{"compound": "NiTiF₆", "space_group": "P3̄1m, trigonal", "method": "r2SCAN+rVV10", "remark": "the magnetic order is undecided", "largest local moment [μ_B]": 1.71, "magnetisation μ0M [T]": 0.24, "energy change from FM to the most stable non-FM ordering [meV per magnetic atom]": 0.0}
{"compound": "Ba₂LaRuNb₄O₁₅", "space_group": "P4/mbm, tetragonal", "method": "r2SCAN meta-GGA", "K0 [GPa]": 167}
{"compound": "La₂ZnRhSe₆", "space_group": "P1, triclinic", "method": "r2SCAN+rVV10", "E_f [eV atom⁻¹]": -1.45}
{"compound": "post-spinel manganomanganic oxide", "measured": "Mn3O4 (I41/amd): ordered moment 4.2 μB (give or take 0.1, for Mn²⁺ on the tetrahedral site, the largest, at 10 K, by neutron diffraction, on a powder of the natural mineral); Mn3O4 (body-centred tetragonal, I41/amd): saturation magnetisation 0.274 T (0 K)", "method": "r2SCAN+U", "largest local moment [μ_B]": 4.21, "magnetisation μ0M [T]": 0.00, "energy change from FM to the most stable non-FM ordering [meV per magnetic atom]": -30}
{"compound": "MnFe4B2P", "space_group": "I4/mcm", "method": "r2SCAN meta-GGA", "theoretical band-gap energy [eV]": 0.00}
{"compound": "aluminium antimonate", "space_group": "Cmmm, orthorhombic", "system": "(100)-oriented surface", "method": "r2SCAN meta-GGA", "surface energy σ [J/m2]": 0.81}
{"compound": "Sr4O3", "space_group": "P63/mmc", "method": "r2SCAN meta-GGA", "magnetization M [μB/atom]": 0.00}
{"compound": "MnPdGe₂", "space_group": "P2₁/m, monoclinic", "method": "r2SCAN meta-GGA", "largest local moment [μ_B]": 3.46, "magnetisation μ0M [T]": 0.55, "magnitude of the spin polarization at the Fermi level [%]": 6, "energy change from FM to the most stable non-FM ordering [meV per magnetic atom]": 11}
{"compound": "Cs₂Ag₄CdFe₆F₂₆", "space_group": "Cm, monoclinic", "method": "r2SCAN meta-GGA", "largest local moment [μ_B]": 3.96, "magnetisation μ0M [T]": 0.00, "energy change from FM to the most stable non-FM ordering [meV per magnetic atom]": -76}
{"compound": "MoNi₃As₃", "space_group": "Pbam, orthorhombic", "method": "r2SCAN meta-GGA", "cell volume per atom [Å³ per atom]": 14.3}
{"compound": "Ni₁₈AlO₃₈", "space_group": "R3̄, rhombohedral", "system": "(0001)-oriented surface, NSP calculation", "method": "r2SCAN meta-GGA", "surface energy σ [J/m2]": 0.04}
{"compound": "InTa₂N₂", "space_group": "Amm2, orthorhombic", "method": "r2SCAN meta-GGA", "theoretical density [g/cm³]": 11.78, "decomposition energy ΔEd (compound minus competing phases) [meV atom⁻¹]": 53, "crystal binding energy relative to isolated atoms [eV atom⁻¹]": 6.61, "DOS(EF) [per eV per atom]": 0.17}
{"compound": "Cd₂Zn₅Fe₂S₁₀", "space_group": "Pma2, orthorhombic", "method": "HSE06 hybrid DFT", "theoretical minimum direct band gap [eV]": 1.59}
{"compound": "LaAg₅In₂", "space_group": "P2₁/m, monoclinic", "method": "r2SCAN meta-GGA", "cell volume per atom [Å³ per atom]": 21.0}
{"compound": "Mo₅As₄", "space_group": "I4/m, tetragonal", "method": "r2SCAN meta-GGA", "shear elastic modulus [GPa]": 90.4, "tensile modulus [GPa]": 229}
{"compound": "SrMg₂O₃", "space_group": "Immm, orthorhombic", "method": "HSE06 hybrid DFT", "theoretical minimum direct band gap [eV]": 5.03, "theoretical SOC-corrected band gap [eV]": 5.03}
{"compound": "dimagnesium silicate", "space_group": "Pbam, orthorhombic", "system": "(011)-oriented surface", "method": "r2SCAN meta-GGA", "surface energy σ [J/m2]": 1.37}
{"compound": "Th₃BiSb₃", "space_group": "R3c, rhombohedral", "system": "(101̄0)-oriented surface", "method": "r2SCAN+rVV10", "remark": "may be polar", "surface energy σ [J/m2]": 1.14}
{"compound": "Si₃BN₅", "space_group": "R3̄, rhombohedral", "method": "r2SCAN meta-GGA", "E_f [eV atom⁻¹]": -1.25}
{"compound": "Y₂MoN₃", "space_group": "C2/m, monoclinic", "method": "r2SCAN meta-GGA", "decomposition energy ΔEd (compound minus competing phases) [meV atom⁻¹]": 128, "crystal binding energy relative to isolated atoms [eV atom⁻¹]": 6.11, "DOS(EF) [per eV per atom]": 0.19}
{"compound": "Ge₅C₂F₂", "space_group": "P1, triclinic", "method": "r2SCAN+rVV10", "theoretical density [g/cm³]": 4.52, "decomposition energy ΔEd (compound minus competing phases) [meV atom⁻¹]": 86, "crystal binding energy relative to isolated atoms [eV atom⁻¹]": 4.82, "DOS(EF) [per eV per atom]": 0.02}
{"compound": "SrLa3Ni2N4", "space_group": "Amm2", "method": "GGA-PBEsol", "theoretical density [g/cm³]": 6.75, "decomposition energy ΔEd (compound minus competing phases) [meV atom⁻¹]": 30, "DOS(EF) [per eV per atom]": 0.65}
{"compound": "LaWO₅", "space_group": "P2₁/c, monoclinic", "method": "r2SCAN+rVV10", "theoretical minimum direct band gap [eV]": 3.59}
{"compound": "Zr₂SnO₅", "space_group": "P2₁/m, monoclinic", "method": "r2SCAN+rVV10", "theoretical band-gap energy [eV]": 1.77}
{"compound": "BiTi₁₁N₁₁", "space_group": "P4/nmm, tetragonal", "system": "(001)-oriented surface", "method": "r2SCAN meta-GGA", "surface energy σ [J/m2]": 0.37}
{"compound": "LaNbSe₄", "space_group": "P2₁/c, monoclinic", "method": "r2SCAN+rVV10", "magnetization M [μB/atom]": 0.00}
{"compound": "NiTeO3", "space_group": "R-3", "measured": "NiTeO3 (Pnma): ordered moment 1.88 μB (for Ni, along b, 2.5 K, neutron powder diffraction)", "method": "r2SCAN+U", "largest local moment [μ_B]": 1.70, "magnetisation μ0M [T]": 0.00, "energy change from FM to the most stable non-FM ordering [meV per magnetic atom]": -9}
{"compound": "trizinc diborate", "space_group": "R3̄c, rhombohedral", "method": "r2SCAN meta-GGA", "shear elastic modulus [GPa]": 28, "tensile modulus [GPa]": 78}
{"compound": "CrSi4O11", "space_group": "P21", "method": "r2SCAN+U+rVV10", "magnetization M [μB/atom]": 0.00}
{"compound": "CdZn₂TeSe₂", "space_group": "Cc, monoclinic", "method": "r2SCAN+rVV10", "cell volume per atom [Å³ per atom]": 26.0}
{"compound": "Y₆CrGe", "space_group": "P2₁/m, monoclinic", "method": "r2SCAN meta-GGA", "largest local moment [μ_B]": 3.82, "magnetisation μ0M [T]": 0.09, "magnitude of the spin polarization at the Fermi level [%]": 60, "energy change from FM to the most stable non-FM ordering [meV per magnetic atom]": 41}
{"compound": "CrIrGa", "space_group": "P6̄2m, hexagonal", "method": "r2SCAN meta-GGA", "largest local moment [μ_B]": 3.14, "magnetisation μ0M [T]": 0.00, "magnitude of the spin polarization at the Fermi level [%]": 0.00, "energy change from FM to the most stable non-FM ordering [meV per magnetic atom]": -401}